Computed values

At the SCAN level, MgZr3N (space group Pm-3m) shows a calculated VBM–CBM gap of 0.0 eV.

According to vdW-DF3-opt1, Al5Ti4Ir (space group P4/mmm) has a calculated VBM–CBM gap of 0.0 eV.

At the r2SCAN level, RuNbSi (space group Pnma) shows a calculated VBM–CBM gap of 0.0 eV. Measurements on RuNbSi (TiFeSi type, oI36, Ima2) find a band gap of 0 eV (a metal, no gap).

At the LDA level, δ-titanium(II) hydride (uniaxially strained by +1% along [110]) shows a calculated VBM–CBM gap of 0.0 eV. In experiments on unstrained TiH2 (Fm-3m), the band gap is 0 eV (metallic, no gap).

At the GW (G0W0 from HSE06) level, PbSnMgTe3 (space group Imm2) (+3% biaxial strain in the (100) plane) shows a calculated VBM–CBM gap of 0.5 eV.

According to HSE06, CdGeI4 (space group C2/m) (at 8 gigapascals) has a calculated VBM–CBM gap of 2.1 eV.

According to AM05, InTe (space group Fm-3m) (-2.4% uniaxial strain along [111]) has a calculated VBM–CBM gap of 0.0 eV. Experiment gives unstrained InTe (I4/mcm) a band gap of 0.22 eV (polycrystal, optical absorption).

According to WC, BiTi2As (space group R-3m) has a calculated VBM–CBM gap of 0.0 eV.

At the HISS level, Ta5Sc (space group C2/m) shows a calculated VBM–CBM gap of 0.0 eV.

At the r2SCAN+rVV10 level, Ir2FeHf3 (space group P4/mmm) shows a calculated VBM–CBM gap of 0.0 eV.

At the HSE06 level, Zn3PtBa (space group Pm-3m) shows a calculated VBM–CBM gap of 0.0 eV.

According to HSE06+D3, C6H16CoN10O8 (space group P-1) (+3.6% biaxial strain parallel to (001)) has a calculated VBM–CBM gap of 5.1 eV.

At the PBEsol+DMFT level, GaMnNb (space group P63/mmc) shows a calculated VBM–CBM gap of 0.0 eV.

At the DD-RSH-CAM level, CdNa4As2 (space group R-3m) (+1.2% biaxial strain parallel to (0001)) shows a calculated VBM–CBM gap of 1.4 eV.

According to optPBE-vdW, Cd5Zn2S6Se (space group R3m) (-1% uniaxial strain along [0001]) has a calculated VBM–CBM gap of 1.1 eV.

According to PBEsol, CoFe5Mn2 (space group P3m1) has a calculated VBM–CBM gap of 0.0 eV.

According to HSE06, NpAlGa (space group P6/mmm) (P6/mmm order with 20% unlike pairs) has a calculated VBM–CBM gap of 0.0 eV.

According to HSE06, MnS2 (space group P63mc) (-3.6% biaxial strain in the (0001) plane) has a calculated VBM–CBM gap of 0.0 eV. Experiment gives unstrained MnS2 (Pa-3) a band gap of 2.0 eV (approximate value quoted from Zhou et al.).

According to r2SCAN, Mn6S4SeTe (space group Cm) (uniaxially strained by +1% along [001]) (remark: not the ground state) has a calculated VBM–CBM gap of 0.4 eV.

According to PBEsol, ordered Cs0.5Rb0.5BaP (space group P-4m2) has a calculated VBM–CBM gap of 0.8 eV.

According to r2SCAN+rVV10, SnC2N2Se2 (space group P-1) (at 1 gigapascals) has a calculated VBM–CBM gap of 2.3 eV.

According to DD-PBE0, C6H8N2O2 (space group P21/c) (at 1.5 GPa) has a calculated VBM–CBM gap of 4.2 eV.

At the LDA level, In3Ag3Y3SrBa2 (space group Imm2) shows a calculated VBM–CBM gap of 0.0 eV.

According to LDA, Ru2B3 (space group P63/mmc) (at 10 gigapascals) has a calculated VBM–CBM gap of 0.0 eV.

According to BLYP, chromium(III) vanadate (CrVO4) (space group Cmmm) has a calculated VBM–CBM gap of 0.0 eV. In experiments on CrVO4 (phase II), the band gap is 2.6 eV.

At the HSE06 level, PtV5C2 (space group Immm) shows a calculated VBM–CBM gap of 0.0 eV.

At the r2SCAN level, GaIn3BSb5 (space group R3m) (uniaxially strained by -3% along [0001]) shows a calculated VBM–CBM gap of 0.0 eV.

According to HSE06, ordered Ga0.5Al0.5Sb0.5As0.5 (space group Pmm2) has a calculated VBM–CBM gap of 0.8 eV.

According to BEEF-vdW, CaCePd2As2 (space group Pmma) has a calculated VBM–CBM gap of 0.0 eV.

At the HSE06 level, Ni2MnFe (space group Pmm2) shows a calculated VBM–CBM gap of 0.0 eV.

According to HSE06, ZnPb2O2Cl2 (space group C2/m) has a calculated VBM–CBM gap of 3.5 eV.

According to MS-PBEl, AlPd3Mn2 (space group P4mm) (ferromagnetic (110) planes stacked antiferromagnetically) has a calculated VBM–CBM gap of 0.0 eV.